When LaCoO3 (R-3c) is measured, the band gap is 0.3 eV (at an unstated temperature, by optical conductivity). Within HISS, LaCoO3 (Pnma) is found to have a computed band gap of 3.63 eV.
Within r²SCAN, Au<sub>2</sub>Pd<sub>6</sub>Zr (C2/m, monoclinic) is found to have a density of states within about 0.4 eV of the Fermi level of 0.494 states/eV per atom.
Be<sub>2</sub>Si<sub>2</sub>As<sub>3</sub>P (Pm, monoclinic) was studied in SOGGA11, where its volume equals 18.3 Å³/atom.
Within PBEsol, La5P4Sb (C2/m) is found to have a density of states within about 0.4 eV of the Fermi level of 0.230 states/eV per atom.